DFT results

Formula; Space group; Case; experimental value; Theory; Result
LuGaO3; P63/mmc; -; LuGaO3 (phase not stated): density = 8.8 g/cm³; GGA-PBE; "lattice parameter a 3.481 Å; c-axis length 11.80 Å; ρ 7.849 g/cm³; mean nearest-neighbor separation 2.011 Å; shortest O–neighbor distance in the first coordination shell 1.931 Å; maximum first-shell bond length around oxygen 2.010 Å"
manganese telluride (MnTe); No. 119; under 1.5 GPa; MnTe (hexagonal, P63/mmc) at ambient pressure: density = 6 g/cm³ (298 K); GGA-PBEsol; "lattice parameter a 4.366 Å; ρ 5.357 g/cm³; mean nearest-neighbor separation 2.640 Å; shortest Te–neighbor distance in the first coordination shell 2.640 Å; maximum first-shell bond length around tellurium 2.640 Å; volumetric strain -3.369 %"
monoclinic LiYO2; P21/c; +2.4% biaxial strain in the (001) plane; "LiYO2 (P21/c): a = 6.116, b = 6.189, c = 6.197 Å (structure determination, on the paper's own axes); unstrained LiYO2 (phase not stated): density = 4.12 g/cm³"; GGA-PBE; "lattice parameter a 6.398 Å; b-axis lattice constant 6.278 Å; c-axis length 6.305 Å; ρ 3.922 g/cm³; mean nearest-neighbor separation 2.018 Å; shortest Li–neighbor distance in the first coordination shell 1.920 Å"
Na4Pd3AuPb4; No. 21; -; -; GGA-PBEsol; "lattice parameter a 9.219 Å; b-axis lattice constant 10.33 Å; c-axis length 5.638 Å; ρ 8.890 g/cm³; mean nearest-neighbor separation 2.879 Å"
Cu4Cl3Br; P3m1; -; -; GGA-PBEsol; "lattice parameter a 3.769 Å; c-axis length 12.52 Å; ρ 4.749 g/cm³; mean nearest-neighbor separation 2.293 Å; shortest Cu–neighbor distance in the first coordination shell 2.243 Å; maximum first-shell bond length around copper 2.412 Å"
MoTe2; -; sheet; -; GGA-PBEsol; "lattice parameter a 3.490 Å; mean nearest-neighbor separation 2.706 Å; geometric thickness (center to center of the outermost atoms) 3.612 Å; shortest Te–neighbor distance in the first coordination shell 2.706 Å; maximum first-shell bond length around tellurium 2.706 Å"
ordered Cd0.25Zn0.75O; No. 8; under 8 GPa; -; GGA-PBE; "lattice parameter a 12.12 Å; b-axis lattice constant 3.293 Å; c-axis length 5.725 Å; ρ 6.096 g/cm³; mean nearest-neighbor separation 1.988 Å; shortest Zn–neighbor distance in the first coordination shell 1.945 Å"
Na11Ag3Mn2O9; No. 143; -; -; PBE+U; "lattice parameter a 6.794 Å; c-axis length 9.379 Å"
Sr2RuTaO6; No. 123; -; -; GGA-PBEsol; "lattice parameter a 3.986 Å; c-axis length 7.916 Å; ρ 7.306 g/cm³; mean nearest-neighbor separation 2.113 Å"
MoReS4; -; two-dimensional crystal, +1% uniaxial strain along the shortest lattice vector; -; GGA-PBEsol; "lattice parameter a 3.115 Å; b-axis lattice constant 5.449 Å; mean nearest-neighbor separation 2.377 Å; geometric thickness (center to center of the outermost atoms) 3.274 Å; shortest Re–neighbor distance in the first coordination shell 2.359 Å; maximum first-shell bond length around rhenium 2.396 Å"
ordered Ba0.5Sr0.5ZrO3; No. 25; -; -; DFT-LDA; "lattice parameter a 4.125 Å; b-axis lattice constant 8.240 Å; c-axis length 4.145 Å; ρ 5.933 g/cm³; mean nearest-neighbor separation 2.192 Å"
KMnH3; No. 221; spin-unpolarized; -; GGA-PBEsol; "lattice parameter a 3.615 Å; ρ 3.412 g/cm³; mean nearest-neighbor separation 1.957 Å"
Ti6AlSiC4; P-6m2; -1.5% biaxial strain in the (0001) plane; unstrained Ti3Si0.5Al0.5C2 (alloy, P63/mmc): density = 4.35 g/cm³ (polycrystal, 298 K); GGA-PBEsol; "lattice parameter a 3.003 Å; c-axis length 18.17 Å; ρ 4.567 g/cm³; mean nearest-neighbor separation 2.189 Å; shortest Al–neighbor distance in the first coordination shell 2.863 Å; maximum first-shell bond length around aluminum 3.003 Å"
VReS2Te2; No. 187; -; -; PBE+D3(BJ); "lattice parameter a 3.261 Å; c-axis length 12.24 Å; ρ 8.198 g/cm³; mean nearest-neighbor separation 2.536 Å; shortest V–neighbor distance in the first coordination shell 2.364 Å; maximum first-shell bond length around vanadium 2.364 Å"
Sn3Ge2; P4/mbm; +0.5% uniaxial strain along [110]; -; r2SCAN meta-GGA; "lattice parameter a 7.977 Å; c-axis length 3.772 Å; ρ 6.939 g/cm³; mean nearest-neighbor separation 3.004 Å; shortest Ge–neighbor distance in the first coordination shell 2.992 Å; average transverse strain -0.209 %"
MnFe2Ni3; No. 12; (100)-plane biaxial strain: -1%; -; GGA-PBEsol; "lattice parameter a 10.59 Å; b-axis lattice constant 3.463 Å; c-axis length 7.804 Å; ρ 8.867 g/cm³; mean nearest-neighbor separation 2.444 Å; shortest Fe–neighbor distance in the first coordination shell 2.421 Å"
La2MnFeO6; No. 225; -; -; GGA-PBE; "lattice parameter a 7.780 Å; ρ 6.834 g/cm³; mean nearest-neighbor separation 2.085 Å"
Na3V4Au; Pmmn; -; -; GGA-PBE; "lattice parameter a 5.442 Å; b-axis lattice constant 11.37 Å; c-axis length 6.331 Å"
ReRu9; No. 187; (0001)-plane biaxial strain: -0.5%; -; DFT-LDA; "lattice parameter a 2.666 Å; c-axis length 21.18 Å; ρ 13.96 g/cm³; mean nearest-neighbor separation 2.614 Å; shortest Re–neighbor distance in the first coordination shell 2.640 Å; maximum first-shell bond length around rhenium 2.666 Å"
GeBi2Te4; R-3m; -; a = 4.328, c = 41.358 Å (powder XRD), density = 7.512 g/cm³ (trigonal, calculated from X-ray cell); rev-vdW-DF2; "lattice parameter a 4.363 Å; c-axis length 41.41 Å; ρ 7.306 g/cm³; mean nearest-neighbor separation 3.050 Å; shortest Bi–neighbor distance in the first coordination shell 3.075 Å; maximum first-shell bond length around bismuth 3.273 Å"
WMoO6; Amm2; +3% uniaxial strain along [010]; -; GGA-PBE; "lattice parameter a 7.402 Å; b-axis lattice constant 5.726 Å; c-axis length 5.542 Å; ρ 5.313 g/cm³; mean nearest-neighbor separation 1.796 Å; shortest Mo–neighbor distance in the first coordination shell 1.738 Å"
Ta2Nb2MoC5; No. 166; -; -; GGA-PBE; "lattice parameter a 3.152 Å; c-axis length 38.61 Å; ρ 10.55 g/cm³; mean nearest-neighbor separation 2.224 Å"
HfZr2Al; No. 225; -; -; GGA-PBE; "lattice parameter a 6.937 Å; ρ 7.717 g/cm³; mean nearest-neighbor separation 3.004 Å"
LiFe2ZnAs2; No. 51; (001)-plane biaxial strain: +2%; -; GGA-PBEsol; "lattice parameter a 5.542 Å; b-axis lattice constant 5.541 Å; c-axis length 5.590 Å; ρ 6.459 g/cm³; mean nearest-neighbor separation 2.406 Å; shortest As–neighbor distance in the first coordination shell 2.339 Å"